DFT results

Calculations on the (0001) surface of alpha-quartz SiO2 (space group P3221) (7.4 Å film) with HSE06@PBE yield a calculated direct gap Eg,dir of 5.436 eV. Measurements on bulk SiO2 (P42/mnm) find an optical gap of 8.75 eV (single crystal, 290 K, optical absorption threshold).

Calculations on the (001) surface of FePdSi2 (space group P21) (9.3 Å film) with r2SCAN meta-GGA (remark: doubtful: it includes the strain energy of another functional's geometry) yield a surface energy γ of 1.67 J/m^2.

Calculations on In4TeSSe2 (space group Cm) with r²SCAN+D3(BJ) (remark: doubtful: it includes the strain energy of another functional's geometry) yield an E_form of -0.61 eV/atom.

Calculations on wurtzite InSb(11-20) surface (thickness t = 9.4 Å) with DFT (PBEsol) yield a surface energy γ of 0.41 J/m^2.

With DFT (PBEsol), we obtain for a neutral Na vacancy (9-fold site) in hexagonal Na3Bi (space group P63/mmc) (24-atom cell) (remark: doubtful: the moment doesn't fit the electron count, so bands are partly filled on this k-mesh) a total spin magnetic moment of the cell of 0.554 μB and a maximum spin magnetic moment on a single atom of 0.047 μB.

Calculations on Pb substituting for Al (site 2 of 4) in Al8As7Sb (space group C2) (1 in 16) with DFT (PBEsol) (remark: doubtful: the moment doesn't fit the electron count, so bands are partly filled on this k-mesh) yield a total spin magnetic moment of the cell of 0.666 μB and a maximum spin magnetic moment on a single atom of 0.063 μB.

Calculations on the (110) surface of CaC2-I (space group I4/mmm) (16.2 Å film) with LAK yield an ionization potential (IP) of 5.25 eV.

Calculations on a 2D form of TiS3 with r2SCAN meta-GGA yield an ionization potential (IP) of 5.57 eV.

Calculations on the (101) surface of MgTaNbO6 (space group P-421m) (8.4 Å film) with HSE06 hybrid DFT yield an electron affinity of 4.63 eV.

Calculations on the (110) surface of NiAg2Al3 (space group P4/mmm) (4.2 Å film) with r2SCAN meta-GGA (remark: doubtful) yield a mean density of states in a window of roughly ±0.2 eV centred on EF of 0.276 states/eV per atom.

With PBEsol+U, we obtain for CsRbKCrF6 (space group F-43m) a bulk elastic modulus of 41 GPa.

Calculations on the (100) surface of Na3VO4 (space group I-42m) (12.5 Å film) with DFT (PBE) (remark: doubtful: it includes the strain energy of another functional's geometry) yield a surface energy γ of 0.78 J/m^2.

Calculations on a 2D form of InTe (space group R3m) (3 layers thick) with PBE+D3(BJ) yield a hole effective mass (harmonic mean over directions) of 0.881 m0.

With MACE-MPA-0 (machine-learned potential), we obtain for MnP-type WP(100) surface (thickness t = 8.5 Å) a surface energy γ of 2.36 J/m^2.

Calculations on a neutral Sn vacancy defect (Vac_{Sn}) in SnSi5C6 (space group P3m1) (48-atom supercell) with HSE06 hybrid DFT (remark: doubtful: the moment doesn't fit the electron count, so bands are partly filled on this k-mesh) yield a calculated HOMO-LUMO gap of 0.000 eV, a total spin magnetic moment of the cell of 1.5 μB and a maximum spin magnetic moment on a single atom of 0.379 μB.

With HSE06@PBE, we obtain for a 2D form of ordered GaTe0.5Se0.5 (space group P3m1) (1L) a calculated direct gap Eg,dir of 1.927 eV. When GaTe0.5Se0.5 (alloy, monoclinic, C2/m) is measured, the band gap is 1.8 eV (nanostructure, photoluminescence).

Calculations on TiSi3O8 (space group P3m1) with DFT (PBEsol) yield a V/N of 18.7 Å³ per atom.

Calculations on GaAl5N6 (space group Cm) with DFT (PBE) yield a calculated max. energy gap near EF of 4.047 eV and a calculated HOMO-LUMO gap of 4.047 eV.

With DFT (PBEsol), we obtain for rhombohedral LaGaO3 an E_form of -2.81 eV/atom.

With DFT (PBEsol), we obtain for Ga replacing Zn (Ga_{Zn}) (site 3 of 3) in ordered Mg0.5Zn0.5O (space group P3m1) (16.7% Ga substitution) a unit-cell edge length a of 3.287 Å, a length of lattice vector c of 15.40 Å, a mean dopant-site bond length (CN = 4) of 1.975 Å and a change in cell volume per atom of 1.267 %.

Calculations on the (010) surface of Al2GeSiO7 (space group Cm) (11.8 Å film) with r2SCAN meta-GGA (remark: doubtful: it includes the strain energy of another functional's geometry) yield a surface energy γ of 1.89 J/m^2.

With HSE06 hybrid DFT, we obtain for a 2D form of r-BN (3 layers thick) a calculated VBM–CBM gap of 5.60 eV. In experiments on BN (R3m), the optical gap is 6.15 eV (film, 1 layer, 4 K, deep-UV reflectance contrast).

With DFT-LDA, we obtain for ordered Ga0.25Al0.75N(010) surface (space group Cm) (thickness t = 7.8 Å) (remark: doubtful: it includes the strain energy of another functional's geometry) a surface energy γ of 2.40 J/m^2.

Calculations on ordered Ga0.25Al0.75P (space group Cc) with r2SCAN meta-GGA yield a unit-cell edge length a of 13.39 Å, a b-axis lattice constant of 7.732 Å, a length of lattice vector c of 6.697 Å, a ρ_calc of 2.789 g/cm^3, a ⟨dNN⟩ of 2.367 Å and a β angle of the conventional unit cell of 109.5 °.

With PBE+D3(BJ), we obtain for a neutral Nb vacancy defect (Va_{Nb}) (site 3 of 3) in Nb3VSe8 (space group P3m1) (relative to the pure elements, supercell of 36 atoms) a formation energy E_f of 4.60 eV.

With SCAN, we obtain for P substituting for O (site 1 of 2) in Mg2GeO4 (space group P-3m1) (1 in 16) a calculated HOMO-LUMO gap of 0.815 eV.

Calculations on NaSnBi2 (space group P4/mmm) with revTPSS yield a V/N of 28.4 Å³ per atom.

With DFT (PBEsol), we obtain for F substituting for O in PdCoOS (space group R3m) (1 in 7) a mean density of states in a window of roughly ±0.4 eV centred on EF of 0.462 states/eV per atom.

Calculations on SrCdZnAs2(11-20) surface (space group P3m1) (thickness t = 4.3 Å) with DFT (PBE) yield an electron affinity of 3.22 eV.

With r2SCAN meta-GGA, we obtain for vanadium replacing Zr in ordered Hf0.25Zr0.75C (space group Pm-3m) (1-in-12 replacement) a unit-cell edge length a of 4.663 Å, a mean dopant-site bond length (CN = 6) of 2.250 Å and a change in cell volume per atom of -1.984 %.

With PBE+D3(BJ), we obtain for a 2D form of beta-V2O5 (2 layers thick) (remark: doubtful) a hole effective mass (harmonic mean over directions) of 3.196 m0.

Calculations on a 2D form of HfZrS2Te2 (space group Pm) (2 layers thick) with DFT-LDA yield a work function of 4.99 eV.